First-principles data

Hg3Bi2S2Cl8 [C2/m, No. 12], -3% (001) biaxial strain
functional: MACE-MPA-0+D3(BJ) (machine-learned potential)
strain energy: 8.029 meV per atom
average of the two in-plane principal stresses (tension taken as positive): -1.673 GPa

AlYO3 [P3m1, No. 156]
functional: HSEsol
calculated smallest direct gap: 4.671 eV

tellurium [Pm-3m, No. 221], initial structure: C2/m
functional: r2SCAN+D4
V/N: 32 Å^3/atom
experiment: Te (P3121): volume = 33.99 Å³/atom (diffraction)

InRu [Pm-3m]
functional: DFT-PBEsol
bulk modulus B_0: 185 GPa

GeSn2Mg3O6 [Pmm2, No. 25], P = 6 GPa
functional: PBE+D3(BJ)
calculated band gap: 0.0 eV

Pb4SnTe5 [C2/m]
functional: MACE-MPA-0 (machine-learned potential)
remark: without LO-TO splitting
maximum zone-center phonon frequency (no LO-TO splitting): 107 cm^-1

AlBN2 [P-3m1, No. 164], P = 6 GPa
functional: LDA (VWN)
calculated smallest direct gap: 1.350 eV

B2 LiPd
functional: DFT-PBE
DOS within ~0.2 eV of E_F: 0.361 states/eV per atom
mean carrier speed at the Fermi energy: 7.157 10⁵ m/s

hcp Cd [P63/mmc]
functional: DFT (LDA)
DOS within ~0.2 eV of E_F: 0.197 states/eV per atom

InGaS2 [P-6m2, No. 187], ε_[1-100] = -1.5%, uniaxial
functional: HSE06@PBE
calculated smallest direct gap: 1.916 eV

Ba2YBiO6 [P4/mmm, No. 123]
functional: MACE-MPA-0+D3(BJ) (machine-learned potential)
ΔE_f: -2.6 eV atom⁻¹

Au2PbS3 [Cc, No. 9], ε_[010] = +1%, uniaxial
functional: optB86b-vdW
harmonic mean of the directional hole effective masses: 0.383 m_0

Pb2Hg2S3Se [P3m1]
functional: DFT-PBEsol
V/N: 30 Å^3/atom

zirconium silicate [I4_1/a, No. 88], lattice fixed to that of ZrGeO4
functional: DFT-PBE
calculated smallest direct gap: 4.079 eV

Ga3LuO6 [R3, No. 146]
functional: DFT-PBE
V/N: 11 Å^3/atom

magnesium titanate [C2/m, No. 12]
functional: DFT-r2SCAN
harmonic mean of the directional hole effective masses: 2.245 m_0